rhombohedral HfHgS2 (R-3m) by PET-OMAD-S (machine-learned potential) -> heat of formation -1.16 eV/atom
tetragonal Al3Cu4 (I4/mmm) by LDA -> heat of formation -0.18 eV/atom
hexagonal YRu2Cd3 (P6/mmm) by PET-OMat-S (machine-learned potential) -> heat of formation 0.17 eV/atom
trigonal YFe2C6 (P-31m) by PBEsol (remark: doubtful: the cell's symmetry or starting geometry may have kept it from a lower structure) -> heat of formation 1.13 eV/atom
BaSc2FeO6 (R-3) by r2SCAN -> heat of formation -2.77 eV/atom
trigonal ordered PtS1.5Se0.25Te0.25 (P3m1) by MS-B86bl (remark: doubtful: it includes the strain energy of another functional's geometry) -> heat of formation -0.24 eV/atom
Fe2Ni5Zn (I4/mmm) by HSE06 (remark: doubtful: it includes the strain energy of another functional's geometry) -> heat of formation -0.11 eV/atom
monoclinic Ni6Cu2SnPb11 (Pm) by r2SCAN -> heat of formation 0.10 eV/atom
Cu6MgGe (Amm2) by HSE06 (remark: doubtful: it includes the strain energy of another functional's geometry) -> heat of formation -0.04 eV/atom
CsRb3Cd4O2Se4 (P1) by HSE06 (remark: doubtful: it includes the strain energy of another functional's geometry) -> heat of formation -1.08 eV/atom
orthorhombic VFe2B4 (Immm) by r2SCAN (remark: doubtful: it includes the strain energy of another functional's geometry) -> heat of formation -0.47 eV/atom
Co4Pd (R-3m), spins ferromagnetic by r2SCAN (remark: doubtful: it includes the strain energy of another functional's geometry) -> heat of formation 0.07 eV/atom
orthorhombic MgRh4Al3 (Cmmm) by BLYP (remark: doubtful: it includes the strain energy of another functional's geometry) -> heat of formation -0.99 eV/atom
Pb2ZnS3 (I4/mmm) by MACE-MPA-0 (machine-learned potential) -> heat of formation -0.48 eV/atom
orthorhombic Fe3Pt (Immm) by revTPSS -> heat of formation -0.08 eV/atom
tetragonal Pd8Ag (I4/mmm) by SevenNet-l3i5 (machine-learned potential) -> heat of formation -0.01 eV/atom
monoclinic ordered TaPtSi0.5Ge0.5 (Pm) by MS1 (remark: doubtful: it includes the strain energy of another functional's geometry) -> heat of formation -0.46 eV/atom
Sc4CuZnGa2 (R-3m) by PET-OMat-S (machine-learned potential) -> heat of formation -0.49 eV/atom
hexagonal Zr4PbC2Se (P-6m2) by TM (remark: doubtful: it includes the strain energy of another functional's geometry) -> heat of formation -1.07 eV/atom
orthorhombic Eu3GaP3 (Cmce) by PBE+U -> heat of formation -1.01 eV/atom
tetragonal B2PN (I-42d) by RPA@r2SCAN -> heat of formation -0.49 eV/atom
tetragonal MnAuPd (I4mm) by PBEsol (remark: not the ground state) -> heat of formation -0.12 eV/atom
orthorhombic ordered MgS0.2Se0.8 (Immm) by r2SCAN -> heat of formation -1.50 eV/atom
tetragonal CuCa2GaTe4 (I-42m) by MACE-MPA-0 (machine-learned potential) -> heat of formation -0.77 eV/atom
alpha-boron oxide, started as P3121 by SCAN -> heat of formation -2.62 eV/atom [lab value: formation enthalpy = -1272.8 kJ/mol (α (hexagonal), single crystal)]
tetragonal ordered Ga0.6In0.4P0.4Sb0.6 (I-4m2) by r2SCAN -> heat of formation -0.24 eV/atom
hexagonal BaLi2Si (P6_3/mmc) by PET-OMAD-S (machine-learned potential) -> heat of formation -0.26 eV/atom
Zr2Ni7 (C2/m) by MACE-MPA-0 (machine-learned potential) -> heat of formation -0.43 eV/atom [lab value: formation enthalpy = -365.4 kJ/mol (298 K, direct synthesis calorimetry)]
trigonal Co7Ni2 (P-31m) by r2SCAN+rVV10 -> heat of formation -0.01 eV/atom
trigonal ScInPbCl6 (P312) by LDA (remark: doubtful: it includes the strain energy of another functional's geometry) -> heat of formation -1.66 eV/atom
tetragonal Sc5PtAu4 (P4/mmm) by HSE06 (remark: doubtful: it includes the strain energy of another functional's geometry) -> heat of formation -0.96 eV/atom
trigonal BaRhAsO6 (P-31c) by MS0 (remark: doubtful: it includes the strain energy of another functional's geometry) -> heat of formation -1.66 eV/atom